Calculated properties

ZrTiWC [P-6m2] | PET-OMat-S (machine-learned potential) | mean atomic volume 15.0 A^3/atom
InGa3Se3S [P3m1], +0.75% biaxial strain in the (0001) plane | PET-OMAD-S+D3(BJ) (machine-learned potential) | mean atomic volume 23.4 A^3/atom
W [Im-3m], +2% biaxial strain in the (001) plane | SCAN | computed bandgap energy 0.00 eV; vs experiment: unstrained W (Im-3m): band gap = 0 eV (a metal, no gap)
La2Mn3Ir3Ge4 [P2/m], -1.5% biaxial strain in the (001) plane | GGA-PBEsol | net magnetic moment μ 0.54 μB per atom
SrHfNi2Sb2 (strontium hafnium nickel antimonide) [R3m] | MACE-MPA-0 (machine-learned potential) | B0 64 GPa
CsVMo2O8 (cesium vanadium molybdenum oxide) [P-3m1], 2 GPa | GGA-PBEsol | mean atomic volume 17.3 A^3/atom; vs experiment: CsVMo2O8 (P-3m1) at ambient pressure: volume = 18.45 Å³/atom (diffraction)
HfZrS2Se2 [P-3m1] | PBE+D3(BJ) | cell length a 3.675 Å | unit cell dimension c 11.79 Å | calculated density 5.924 g/cc | ⟨dNN⟩ 2.612 Å | smallest first-neighbour distance of selenium 2.658 Å | distance from Se to its farthest first-shell neighbor 2.658 Å
Y4AsO4Cl [P2/m], +1% [010] uniaxial strain | r²SCAN | distance from Y to its farthest first-shell neighbor 2.361 Å | avg. transverse strain εT -0.275 %
Hf4NbN5 (hafnium niobium nitride) [I4/mmm], biaxially strained by +4.5% in the (001) plane, cell otherwise fixed | PET-OMat-S (machine-learned potential) | total energy per atom referenced to zero strain 82.03 meV atom⁻¹ | mean in-plane normal stress in the tension-positive convention 22.43 GPa
fct PtFe, (001) biaxial strain, ε = +1.5% | GGA-PBEsol | net magnetic moment μ 1.64 μB per atom; vs experiment: unstrained PtFe (P4/mmm): net moment = 1.7 μB/atom
KYGa2Sb2 (potassium yttrium gallium antimonide) [Pmm2], 3 GPa | GGA-PBE | mean atomic volume 26.8 A^3/atom
Ga2AlN3 [P3m1], -2% uniaxial strain along [11-20] | GGA-PBEsol | mean atomic volume 10.9 A^3/atom
BaAg2ZrTe4 [Cmm2], at 4 GPa | GGA-PBE | cell length a 8.645 Å | unit-cell parameter b 10.18 Å | unit cell dimension c 5.592 Å | calculated density 6.444 g/cc | ⟨dNN⟩ 2.821 Å
zinc-blende InSb, (001) biaxial strain, ε = -1.5% | DFT-LDA (remark: without LO-TO splitting) | highest Γ-point phonon frequency 183 cm-1; vs experiment: unstrained InSb (F-43m): highest zone-centre phonon = 179.5 cm⁻¹ (300 K, THz-TDS and far-FTIR reflectivity)
SnGe2Te3 [P4/mmm] | PET-OMat-S (machine-learned potential) | mean atomic volume 29.1 A^3/atom
VNiAs (vanadium nickel arsenide) [F-43m], constrained to the VNiSb lattice | GGA-PBEsol | Voigt–Reuss–Hill shear modulus 24.39 GPa | polycrystalline Young's modulus (Hill) 65.75 GPa | elastic stiffness coefficient c11 92.04 GPa | elastic stiffness coefficient c12 62.04 GPa | elastic stiffness coefficient c44 33.79 GPa | largest atomic spin magnetic moment 1.841 μ_B